With DFT-r2SCAN, we obtain for PtK₂ (Fm3̄m) an enthalpy of formation of 0.0 eV per atom.
Calculations on Y4MgRh5 (P4/mmm) with DFT-r2SCAN yield a Fermi-level DOS projected onto Y 4d orbitals (per eV per Y atom) of 0.26 and a Fermi-level DOS projected onto Rh 4d orbitals (per eV per Rh atom) of 0.27.
Calculations on C₃₂H₃₆AsClNO₄Rh (P1) with r2SCAN+rVV10 yield a DOS effective mass m_d* of the conduction band of 7.9 m_0, a N_C (300 K) of 5.6e+20 cm⁻³, a ΔE to next CB of 0.04 eV, a hole DOS effective mass of 20 m_0, an effective density of states in the valence band at room temperature of 2.3e+21 cm⁻³ and an energy separation between the two highest valence bands of 0.49 eV.
With DFT-r2SCAN, we obtain for Al₂Zn₂AgCa (P3̄m1) a mean atomic volume of 19 Å^3/atom.
With DFT-r2SCAN, we obtain for BiCu₂Sc₂ (P4/mbm) a CIELAB lightness L* of 77, a colour parameter a* of 0.00, a color parameter b* of -4 and a CIELAB chroma C* of 4.
With r2SCAN+rVV10, we obtain for Bi₄Ti₃Sr (Fmmm) an interband ε_2 at 0.5 eV of 11, an interband ε_2 at 0.75 eV of 14, an interband ε_2 at 1 eV of 28, an interband ε_2 at 1.25 eV of 34, an interband ε_2 at 1.5 eV of 30 and an interband ε_2 at 2 eV of 18.
Calculations on NiGeF₄ (Pmn2₁) with r2SCAN+U shifted to the HSE06 gap yield an absorption threshold for vertical transitions at α = 1 μm⁻¹ of 5.17 eV, a theoretical energy difference ΔE (absorption onset minus band gap) of 0.04 eV, an absorption threshold for vertical transitions at α = 10 μm⁻¹ of 5.66 eV, a linear absorption coefficient (direct transitions, 589 nm) of 0.00 per μm and a photovoltaic efficiency limit of a 0.5 μm film from direct optical transitions of 0.0 %.
With DFT-r2SCAN, we obtain for TcZn₃Tl₂F₁₂ (R3̄m) an energy above the convex hull of 46 meV atom⁻¹, an E_coh of 3.83 eV per atom, a ρ of 5.36 g/cm3 and a formation energy with SOC of -2.394 eV per atom.
Calculations on AgTlTeBr₆ (P312) with r2SCAN+SOC yield a spin-orbit-induced spin splitting in the valence band of 55 meV, a CB spin splitting of 61 meV and a k-linear conduction-band spin-splitting coefficient of 0.41 eV Å.
With DFT-r2SCAN, we obtain for PrRh3C (Pm-3m) a ⟨q_Bader⟩(Pr) of 1.56 e, a ⟨q_Bader⟩(Rh) of -0.25 e and a ⟨q_Bader⟩(C) of -0.81 e.
With DFT-r2SCAN, we obtain for GaPd₄Sr₂As₃ (P4̄m2) a real part of the dielectric function at 633 nm of -7.4 and an imaginary dielectric function ε_2(633 nm) of 11.
With r2SCAN+U, we obtain for CsSrUBr6 (P-31c) a mean energy of the filled bromine 4p states measured from the valence band edge of -3.25 eV.
Calculations on Ti4ZnN2 (Cmcm) with DFT-r2SCAN yield an elastic stiffness C11 of 370 GPa, an elastic stiffness C12 of 122 GPa, an elastic stiffness C13 of 107 GPa, an elastic stiffness C22 of 319 GPa, an elastic stiffness C23 of 129 GPa and an elastic stiffness C33 of 333 GPa.
Calculations on K2AuPO4 (P21/m) with DFT-r2SCAN yield a CBM effective mass of 1.00 m_0.
With DFT-r2SCAN, we obtain for Ta4SiC2P (P-6m2) an enthalpy of formation of -0.7 eV per atom.
Calculations on UPdSe₃ (Pnma) with DFT-r2SCAN yield a N(E_F) of 0.072 per eV per atom.
Calculations on Cu₅Rh₅La₂ (Pmmm) with DFT-r2SCAN yield a 450 nm reflectance of 56 %, a 550 nm reflectance of 61 %, a 633 nm reflectance of 64 % and a 650 nm reflectance of 65 %.
With r2SCAN+U, we obtain for TiFeLaBaO₆ (F4̄3m) a valence-band separation E_v1 − E_v2 within the VBM spin channel of 0.00 eV.
With DFT-r2SCAN, we obtain for Ni₂LaSi (R3̄m) a mean atomic volume of 17 Å^3/atom. In experiments on Ni2LaSi (R-3m), the volume is 17.63 Å³/atom (293 K, diffraction).
With DFT-r2SCAN, we obtain for Al₂Co₂La₂C (C2/m) a bulk modulus of 68 GPa.
Calculations on Hf3Ag5 (P4/mmm) with DFT-r2SCAN yield a Fermi-level DOS projected onto Hf 5d orbitals (per eV per Hf atom) of 1.02 and a Fermi-level DOS projected onto Ag 4d orbitals (per eV per Ag atom) of 0.034.
With r2SCAN+rVV10, we obtain for YTlGeS₄ (P2₁/m) a main component V_zz of the EFG tensor at Tl of 5.83 ×10²¹ V/m², a η of the EFG at Tl of 0.22, a main component V_zz of the EFG tensor at Y of 6.58 ×10²¹ V/m², a η of the EFG at Y of 0.88, a main component V_zz of the EFG tensor at Ge of -2.80 ×10²¹ V/m² and a η of the EFG at Ge of 0.19.
With DFT-r2SCAN, we obtain for Sn₂Au₄Y₃Si₂ (Immm) a mean atomic volume of 21 Å^3/atom.
With DFT-r2SCAN, we obtain for InMg₃Ba₂ (R3̄m) a modulus of elasticity in shear of 16.3 GPa, an E of 40.5 GPa, a ν of 0.24, a ρ of 3.91 g/cm3, a modulus of hydrostatic compression of 26.4 GPa and a universal anisotropy index A^U of 0.04.